PW91 gives Al8C4S3O in R3m a calculated band gap of 0.37 eV. DFT-PBEsol gives a sheet of HfSSe a calculated band gap of 0.65 eV. DFT-PBEsol gives ScInSiGeO7 in P1 (ε_biax = +1.2% in the (001) plane) a calculated band gap of 3.26 eV. vdW-DF2 gives AgCo in R-3m a calculated band gap of 0.00 eV. HSE06@PBE gives In2AlAs3 in P3m1 a calculated band gap of 0.90 eV. DFT-PBEsol predicts that Th3Si2 in P4/mbm (+2% biaxial strain in the (100) plane) has a calculated band gap of 0.00 eV. DFT-PBEsol gives TaMoN2 in P63/mmc a calculated band gap of 0.00 eV. DFT-PBEsol predicts that NaCrSe2 in R-3m (+0.75% axial strain in the [1-100] direction) has a calculated band gap of 0.73 eV. HSE06@PBE predicts that MgCdZn2O4 in Pm (+1% biaxial strain in the (100) plane) has a calculated band gap of 2.32 eV. DFT-PBEsol predicts that MgCo6P4 in P-6m2 has a calculated band gap of 0.00 eV. DFT-PBEsol predicts that Co2Pd2SiGe in P3m1 has a calculated band gap of 0.00 eV. DFT-PBE predicts that β-trisilicon tetranitride (-1.2% axial strain in the [1-100] direction) has a calculated band gap of 4.25 eV. In the lab, unstrained Si3N4 (amorphous) shows a band gap of 5.0 eV (stoichiometric). GW (G0W0 from PBE) gives BaAlSiH in P3m1 (ε_biax = +1% in the (10-10) plane) (remark: doubtful: the step to a band edge, which was taken from another method's bands, may not hold here) a calculated band gap of 1.03 eV. DFT-HSE06 gives InGaZnO4 (indium gallium zinc oxide) in R3m a calculated band gap of 2.97 eV. Experimentally, InGaZnO4 (R-3m) has a band gap of 3.27 eV (powder, optical gap). DFT-r2SCAN gives SnSi3C2Ge2 in Pmm2 (ε_biax = +0.8% in the (001) plane) a calculated band gap of 0.00 eV. DFT-r2SCAN predicts that PbCl2 (plumbous chloride) in Fm-3m (+3% axial strain in the [110] direction) has a calculated band gap of 3.83 eV. In the lab, unstrained PbCl2 (orthorhombic, Pnma) shows a band gap of 4.86 eV (5 K, from n=1 and n=2 excitons, assumed hydrogenic, exciton series).